{"compound": "Zn3TeS2", "space_group": "I212121", "method": "PET-OMat-S (machine-learned potential)", "remark": "without LO-TO splitting", "highest optical phonon frequency at Γ [cm-1]": 309}
{"compound": "tetragonal Cs2PbCl4Br2", "space_group": "I4/mmm", "method": "GGA-PBEsol", "remark": "doubtful", "hole conductivity effective mass (directional harmonic mean) [m₀]": 1.278}
{"compound": "monoclinic ZnY4Se7", "space_group": "Cm", "method": "GGA-PBEsol", "theoretical density [g/cm³]": 5.641, "avg. NN distance rNN [Å]": 2.722, "cell length a [Å]": 12.94, "lattice constant b [Å]": 3.923, "unit-cell edge length c [Å]": 11.76, "∠(a, c) of the conventional cell [°]": 106.1}
{"compound": "hexagonal TiAs", "space_group": "P-6m2", "system": "-1% equibiaxial strain in (0001)", "method": "TPSS", "net spin moment [μB per atom]": 0.40}
{"compound": "VTe2", "space_group": "R3m", "system": "on the lattice of TaTe2", "method": "rVV10", "net spin moment [μB per atom]": 0.33}
{"compound": "BeZn2STe2", "space_group": "P63mc", "system": "-3% biaxial strain in the (11-20) plane", "method": "HSE", "calculated VBM–CBM gap [eV]": 1.39}
{"compound": "triclinic Ag2TlGaSSe3", "space_group": "P1", "method": "r²SCANh", "calculated VBM–CBM gap [eV]": 0.82}
{"compound": "monoclinic Cs2BaZn2Se3S", "space_group": "Cm", "method": "HSE", "remark": "without LO-TO splitting", "highest optical phonon frequency at Γ [cm-1]": 261}
{"compound": "orthorhombic TaWTi2Si4", "space_group": "Pmm2", "method": "MS-PBEl", "electronic density of states near the Fermi level (within about 0.2 eV) [states/eV per atom]": 0.448}
{"compound": "monoclinic MgV2Cl6", "space_group": "C2/m", "method": "HSE06+D3(BJ)", "remark": "not the ground state", "calculated VBM–CBM gap [eV]": 4.01}
{"compound": "monoclinic Ga4Al2AsP5", "space_group": "Cm", "method": "GGA-PBEsol", "mean electronic dielectric constant ε∞": 10.01, "polarization-averaged long-wavelength refractive index": 3.163}
{"compound": "orthorhombic Sr2OI2", "space_group": "Ibam", "method": "HSE", "calculated VBM–CBM gap [eV]": 4.34}
{"compound": "GaB2NP2", "space_group": "P3m1", "method": "r²SCAN", "bulk modulus B [GPa]": 170}
{"compound": "cubic MgRhSb", "space_group": "F-43m", "method": "mBEEF", "electronic density of states near the Fermi level (within about 0.2 eV) [states/eV per atom]": 0.542, "average band velocity magnitude at EF [10⁵ m/s]": 7.671}
{"compound": "NbPdSi", "space_group": "I4mm", "method": "SevenNet-l3i5 (machine-learned potential)", "atomic volume [Å³ per atom]": 15.8}
{"compound": "trigonal MgBeZn2Te4", "space_group": "P3m1", "method": "r²SCAN+D3(BJ)-ATM", "remark": "without LO-TO splitting", "highest optical phonon frequency at Γ [cm-1]": 463}
{"compound": "Li3N", "space_group": "Pm-3m", "system": "+1.5% uniaxial strain along [001]", "method": "r²SCAN", "atomic volume [Å³ per atom]": 14.7, "observed": "unstrained Li3N (P6/mmm): volume 11.36 Å³/atom (diffraction)"}
{"compound": "rhombohedral BeMg3STe3", "space_group": "R3m", "method": "GGA-PBEsol", "bulk modulus B [GPa]": 46}
{"compound": "monoclinic BaNb2O6", "space_group": "C2/m", "system": "under uniaxial strain of -1.6% in the [001] direction", "method": "GGA-PBEsol", "remark": "without LO-TO splitting", "highest optical phonon frequency at Γ [cm-1]": 838}
{"compound": "tetragonal MoVAl6", "space_group": "P4/mmm", "method": "GGA-PBEsol", "electronic density of states near the Fermi level (within about 0.2 eV) [states/eV per atom]": 0.543, "Hill shear modulus [GPa]": 85.12, "aggregate Young's modulus Y (VRH) [GPa]": 211.6, "stiffness matrix element C11 [GPa]": 203.2, "stiffness matrix element C12 [GPa]": 140.2, "stiffness matrix element C13 [GPa]": 68.79}
{"compound": "KHS", "space_group": "P21/m", "system": "-1.2% biaxial strain in the (001) plane", "method": "DFT-LDA", "remark": "doubtful: it relaxed to a cell whose proportions differ from the given one's by over 8%", "strain-induced change in total energy [meV atom⁻¹]": 1.032, "average in-plane stress (tensile positive) [GPa]": -0.690}
{"compound": "stannite Cu2CdSnS4", "space_group": "I-42m", "system": "+1.2% uniaxial strain along [001]", "method": "PBE0", "atomic volume [Å³ per atom]": 21.5}
{"compound": "trigonal FeCo4Mn", "space_group": "P3m1", "method": "SevenNet-l3i5 (machine-learned potential)", "atomic volume [Å³ per atom]": 10.5}
{"compound": "tetragonal TiGaAl2", "space_group": "I4/mmm", "method": "GGA-PBEsol", "bulk modulus B [GPa]": 113}
{"compound": "trigonal CaAl2C2", "space_group": "P-3m1", "system": "external pressure of 2 GPa", "method": "DFT-LDA", "atomic volume [Å³ per atom]": 12.2}
{"compound": "orthorhombic NbMo", "space_group": "Imma", "method": "HSE", "electronic density of states near the Fermi level (within about 0.2 eV) [states/eV per atom]": 0.481, "average band velocity magnitude at EF [10⁵ m/s]": 7.559}
{"compound": "orthorhombic Sc2GaP", "space_group": "Cmcm", "system": "-1% equibiaxial strain in (001)", "method": "MACE-MPA-0 (machine-learned potential)", "atomic volume [Å³ per atom]": 19.4}
{"compound": "tetragonal Cd3Pt4Ga", "space_group": "I4/mmm", "method": "optB88-vdW", "electronic density of states near the Fermi level (within about 0.2 eV) [states/eV per atom]": 0.258}
{"compound": "Heusler VFe2Si", "system": "external pressure of 7.5 GPa", "method": "r²SCAN+SOC", "electronic density of states near the Fermi level (within about 0.2 eV) [states/eV per atom]": 0.776, "maximum site-projected spin moment [μ_B]": 0.642, "maximum on-site orbital magnetic moment (absolute value) [μ_B]": 0.008}
{"compound": "monoclinic PbCl2", "space_group": "P2_1/m", "system": "+1.5% equibiaxial strain in (100)", "method": "LAK", "atomic volume [Å³ per atom]": 31.1, "observed": "unstrained PbCl2 (Pnma): volume 25.91 Å³/atom (diffraction)"}
{"compound": "trigonal NbWSSe3", "space_group": "P3m1", "system": "external pressure of 8 GPa", "method": "r²SCAN+rVV10", "electronic density of states near the Fermi level (within about 0.2 eV) [states/eV per atom]": 0.438}
{"compound": "tetragonal HfThCl8", "space_group": "I-4m2", "system": "+1.5% biaxial strain parallel to (110), zero out-of-plane strain", "method": "GGA-PBEsol", "frequency of the lowest Γ-point optical mode (negative values denote imaginary frequencies) [cm-1]": 41.56, "mean electronic dielectric constant ε∞": 4.145, "polarization-averaged long-wavelength refractive index": 2.036}